compound	symmetry	case	method	result	observed
rhombohedral Zr3O	No. 167	-	MS0	volume per atom 18.0 Å3/atom	volume 17.83 Å³/atom (diffraction)
triclinic Bi5SbWO12	No. 1	-	hybrid DFT (HSE06)	computed band-gap energy 3.24 eV	-
monoclinic As4Se3SBr4	No. 8	-	r2SCAN+D3(BJ)	E_form -0.39 eV/atom	-
orthorhombic Al2GaP2Sb	No. 44	-	DFT (r2SCAN)	computed band-gap energy 1.10 eV	-
D023 InPd3	-	-1% uniaxial strain along [001]	DFT (r2SCAN)	mean density of states in a window of roughly ±0.2 eV centred on EF 0.301 states/eV per atom; energy relative to the unstrained structure 0.352 meV/atom; uniaxial stress (tension positive) -0.714 GPa	-
tetragonal AlGaRu2	No. 123	-	DFT (PBEsol)	intrinsic resistivity at 300 K 8.4 μΩ·cm	-
monoclinic Al4InSbP4	No. 8	-	DFT (PBEsol)	bulk modulus B0 75 GPa	-
cubic Hg3SbS4	No. 215	-	PET-OMAD-S (machine-learned potential)	E_form -0.03 eV/atom	-
tetragonal Pd2V3	No. 139	-	DFT (PBEsol)	E_form -0.22 eV/atom	-
K4AuCl3	Pm-3m	-	DFT (LDA)	directionally averaged hole effective mass (harmonic mean) 2.509 mₑ; Hill shear modulus 10.20 GPa; aggregate Young's modulus Y (VRH) 26.49 GPa; elastic stiffness coefficient c11 53.47 GPa; elastic stiffness coefficient c12 6.11 GPa; elastic stiffness coefficient c44 5.33 GPa	-
monoclinic Pb4AsI5	No. 12	-	DFT (r2SCAN)	average electron effective mass 0.21 mₑ	-
CrRu3	Pm-3m	-	hybrid DFT (HSE06)	computed band-gap energy 0.00 eV	-